Calculated properties

Compound, Space group, Case, Functional, Remark, Result, expt.
PdIr₂, #139, -0.8% (001) biaxial strain, PBE+SOC, -, density of states within about 0.2 eV of the Fermi level 1.216 states/eV per atom; mean Fermi velocity 3.814 10⁵ m/s, -
LiNa2CuSe2, P-6m2, -0.5% biaxial strain in the (0001) plane, SevenNet-l3i5 (machine-learned potential), without LO-TO splitting, highest zone-center phonon frequency 432 cm⁻¹, -
RhHf₂, #140, -, AM05, -, density of states within about 0.2 eV of the Fermi level 1.181 states/eV per atom, -
CuNi₂Co, #119, -, PET-OMat-S (machine-learned potential), -, formation energy 0.07 eV per atom, -
Mo₂SSe₂Te, #156, -, PBE+D3(BJ), -, volume 20.0 Å³ per atom, -
Al₂InP₂As, #156, -, PBE, doubtful, mean electronic relative permittivity 9.824; long-wavelength refractive index (mean over directions) 3.134, -
tetragonal beta-Bi₂O₃, -, -, MACE-MPA-0 (machine-learned potential), -, formation energy -1.36 eV per atom, Bi2O3 (P21/c): formation enthalpy -138 kcal/mol (298 K)
SnPtCuPd, #216, -, PW91, -, density of states within about 0.2 eV of the Fermi level 0.413 states/eV per atom; mean Fermi velocity 8.489 10⁵ m/s, -
Al₂SiO₅, #63, -, optB88-vdW, -, calculated band gap 5.45 eV, "Al2SiO5 (Pnma): band gap 9.1 eV (single crystal, XPS valence edge plus core-level electron energy loss onset)"
stannite SnCdCu₂Se₄, #121, +0.5% (001) biaxial strain, PBEsol, doubtful, strain normal to the (001) plane -0.646 %, -
Lu2CrN2O2, P-6m2, at 3 GPa, MS2, -, net magnetic moment 0.23 μB per atom, -
WSSe, #164, uniaxial strain ε = -0.75% along [11-20], PBE+D3(BJ), -, volume 18.5 Å³ per atom, -
Ca₃P₂, #164, "+2% uniaxial deformation along [11-20], cell otherwise fixed", GLLB-SC, -, hole mass (harmonic mean over directions) 0.543 m_e, -
SnNbSe₄, -, nanosheet, rSCAN, -, work function 5.57 eV, -
Ba2HfZrP4, P4mm, -1% biaxial strain in the (001) plane, PET-OMAD-S (machine-learned potential), -, volume 27.2 Å³ per atom, -
Ga₅In₃N₈, #6, -, PBEsol, -, lattice constant a 5.378 Å; lattice constant b 6.613 Å; lattice constant c 5.752 Å; density 6.535 g/cm³; mean distance to the nearest neighbour 1.980 Å; β of the conventional cell 90.09 °, -
HgBe4Te5, I-4, -, PBE, -, mean electron effective mass 1.08 electron masses, -
InGa₃P₃Sb, #25, -, PET-OMAD-S (machine-learned potential), -, shear modulus (Hill average) 32.54 GPa; Young's modulus (Hill average) 83.94 GPa, -
BaS, #194, uniaxial strain ε = +0.8% along [1-100], PET-OMat-S (machine-learned potential), -, volume 34.0 Å³ per atom, unstrained BaS (Fm-3m): volume 32.58 Å³/atom (diffraction)
AlN, -, uniaxial strain ε = +2% along [11-20], PET-MAD-S 1.6 (machine-learned potential), -, "energy relative to the unstrained cell 4.219 meV/atom; uniaxial stress, positive in tension 6.337 GPa", -
InAs, -, "[001], [110] shear strain component = +2.25%", PBEsol, -, lowest optical phonon at the zone centre (negative if imaginary) 207.7 cm⁻¹, -
AsTe, #225, -0.5% (001) biaxial strain, rev-vdW-DF2, -, volume 26.5 Å³ per atom, -
MoTaC₂, #123, -, r2SCAN, -, volume 10.8 Å³ per atom, -
ilmenite SnCdO₃, -, -, MACE-MPA-0 (machine-learned potential), -, energy relative to the R3m structure -233.0 meV/atom, -
BiSbSTe₂, -, nanosheet, PBE+SOC, -, electron affinity 4.73 eV, -
BiCa₂Cl, #156, -, GW (G0W0@PBEsol), -, calculated band gap 1.48 eV, -
Zn₂CdMgS₄, #38, -, r2SCAN, -, hole mass (harmonic mean over directions) 0.479 m_e, -
Pb₃Zn, #194, -, r2SCAN, -, density of states within about 0.2 eV of the Fermi level 0.440 states/eV per atom; energy relative to the Fm-3m structure -1.53 meV/atom, -
HgSb, #61, -, r2SCAN+D4, -, volume 29.6 Å³ per atom, -
TiCuRbN₂, #115, -, PET-MAD-S 1.6 (machine-learned potential), -, formation energy -0.68 eV per atom, -
YLaO3, P3m1, -, PBE, -, volume 15.2 Å³ per atom, -
CdInS2Cl, P2/m, -, HSE06, -, calculated band gap 1.77 eV, -